Computed values

Formula; Space group; System; experimental value; Theory; Remark; Bulk modulus K [GPa]
BeS₂SeZn₂; #44; -; -; PBEsol; -; 79
CaGaLi₃Te₄; #215; -; -; PET-OMAD-S (machine-learned potential); -; 33
Co₂MnNi₄Ru; #25; -; -; PET-OMat-S (machine-learned potential); -; 173
Pb2GeSiO8; Cmm2; -; -; MACE-MPA-0 (machine-learned potential); -; 156
MgSe₂Sr; #166; -; -; PBEsol; -; 54
CsCl-type OsZr; -; -; -; PBEsol; -; 229
Ca₃OSn; #221; lattice parameters set to Sr₃SnO values; -; MACE-MPA-0 (machine-learned potential); -; 24
beta-trisilicon tetranitride; -; initially P63/m; bulk modulus 270 GPa (equation of state); PET-OMAD-S (machine-learned potential); -; 236
ordered In₀.₅Ga₀.₅Se; #123; -; -; r2SCAN; -; 61
half-Heusler BiDyPt; -; -; -; PBE; -; 75
CaNb₂O₆Pb; #123; -; -; SevenNet-l3i5 (machine-learned potential); -; 162
ordered InP₀.₅As₀.₅; #156; -; -; r2SCAN; -; 64
Al₃Co₂CuRu₂; #10; -; -; SevenNet-0 (machine-learned potential); -; 158
Au2CuIn3Sn6; P3m1; -; -; PET-OMat-S (machine-learned potential); -; 48
Ge₂PdZr; #26; -; -; PET-OMat-S (machine-learned potential); -; 113
zirconium oxide (ZrO₂); #137; -; ZrO2 (ZrO2 type, 7-coordinated, P21/c): bulk modulus 210 GPa; LDA; -; 207
Ca₄OPSb; #63; Amm2-ordered, unlike-pair fraction 78%; -; MACE-MPA-0 (machine-learned potential); -; 49
Cu₂InO₄Sc; #164; -; -; PBEsol; -; 142
palladium monosilicide (PdSi); #194; -; -; r2SCAN; -; 160
magnesium tin nitride (MgSnN₂); #160; -; -; LDA; -; 130
rutile tin(IV) oxide; #136; -; bulk modulus 200 GPa (cassiterite, isothermal); PBE; -; 176
fcc cobalt metal; -; -; bulk modulus 182 GPa (300 K); PBEsol; doubtful; 253
WSiC2; P63mc; -; -; PBEsol; -; 235
CdCu₃S₄; #156; -; -; PET-OMat-S (machine-learned potential); -; 72
ordered Sr₀.₅Ca₀.₅H₂; #31; -; -; PET-OMat-S (machine-learned potential); -; 41
ordered In₀.₅Al₀.₅P; #156; -; -; r2SCAN; -; 78
Au₁₀KY; #191; -; -; PET-OMAD-S (machine-learned potential); -; 118
ordered InP₀.₂₅As₀.₅Sb₀.₂₅; #8; -; -; PET-OMat-S (machine-learned potential); -; 46
Al4Se3S; P3m1; -; -; PET-MAD-S 1.6+D3(BJ) (machine-learned potential); -; 31
rock-salt germanium(II) selenide; #225; -; GeSe (Pnma): bulk modulus 37.9 GPa; LDA; -; 70
CoNi3; R-3m; -; -; EAM (force field); -; 183
CsYMg8; C2/m; -; -; PET-OMat-S (machine-learned potential); -; 19